AuPdPt$_{2}$Mg$_{4}$ (space group R$\bar{3}$m, rhombohedral); r2SCAN+rVV10+SOC; DOS within ~0.2 eV of E$_{F}$: 0.327 states/eV per atom
V$_{2}$TaGe$_{2}$ (space group P4/mbm, tetragonal), +2% axial strain in the [100] direction; LDA (VWN); DOS within ~0.2 eV of E$_{F}$: 0.766 states/eV per atom
Pd$_{3}$V (space group Pm$\bar{3}$m, cubic), +0.5% biaxial strain parallel to (001); PBEsol+SOC; DOS within ~0.2 eV of E$_{F}$: 1.215 states/eV per atom; maximum local spin moment: 1.348 Bohr magnetons; largest orbital moment magnitude on any atom: 0.024 Bohr magnetons
Mg2HfZrIr2Ga2 (space group P-4m2); optB88-vdW; DOS within ~0.2 eV of E$_{F}$: 0.438 states/eV per atom
RuCs$_{2}$Cl$_{5}$Br (space group I4mm, tetragonal), -1.5% axial strain in the [100] direction; AM05; DOS within ~0.2 eV of E$_{F}$: 0.762 states/eV per atom; spin polarization ratio near the Fermi energy: -99.98 %; maximum local spin moment: 1.409 Bohr magnetons
Pd$_{2}$PtSc (space group P4/mmm, tetragonal); DFT-r2SCAN; DOS within ~0.2 eV of E$_{F}$: 0.677 states/eV per atom; ⟨v$_{F}$⟩: 3.980 10⁵ m/s; modulus of rigidity (Hill average): 74.73 GPa; Hill Young's modulus E$_{H}$: 196.6 GPa; elastic stiffness constant C$_{11}$: 243.9 GPa; elastic stiffness constant C$_{12}$: 149.2 GPa
L10 FeNi (space group P4/mmm, tetragonal), +2.25% axial strain in the [110] direction; vdW-DF2; DOS within ~0.2 eV of E$_{F}$: 0.695 states/eV per atom; ⟨v$_{F}$⟩: 4.524 10⁵ m/s; spin polarization ratio near the Fermi energy: -57.94 %; maximum local spin moment: 2.795 Bohr magnetons; E(ε) − E(0): 1.730 meV atom⁻¹; applied uniaxial stress (σ > 0 for tension): 0.988 GPa; vs observed: unstrained FeNi (alloy, Fm-3m): ordered moment = 2.6 μB (for Fe, neutron diffuse scattering)
CuZr$_{2}$AsP (space group P3m1, trigonal); r2SCAN+SOC; DOS within ~0.2 eV of E$_{F}$: 0.451 states/eV per atom
Ag5Zn4Al (space group P4/mmm); DFT-HSE06; DOS within ~0.2 eV of E$_{F}$: 0.209 states/eV per atom
Cu$_{3}$Pt (space group Pmm2, orthorhombic), -2% axial strain in the [010] direction; optB88-vdW; DOS within ~0.2 eV of E$_{F}$: 0.319 states/eV per atom; ⟨v$_{F}$⟩: 6.501 10⁵ m/s
Ir7Hg (space group Fm-3m), -0.5% biaxial strain in the (111) plane; DFT-PBEsol; DOS within ~0.2 eV of E$_{F}$: 1.033 states/eV per atom; E(ε) − E(0): 1.581 meV atom⁻¹; average in-plane stress (tensile positive): -3.450 GPa
In$_{3}$CoAu$_{3}$Pd$_{2}$ (space group P$\bar{6}$2m, hexagonal), 5 GPa; DFT-r2SCAN; DOS within ~0.2 eV of E$_{F}$: 0.341 states/eV per atom; spin polarization ratio near the Fermi energy: -14.78 %; maximum local spin moment: 1.867 Bohr magnetons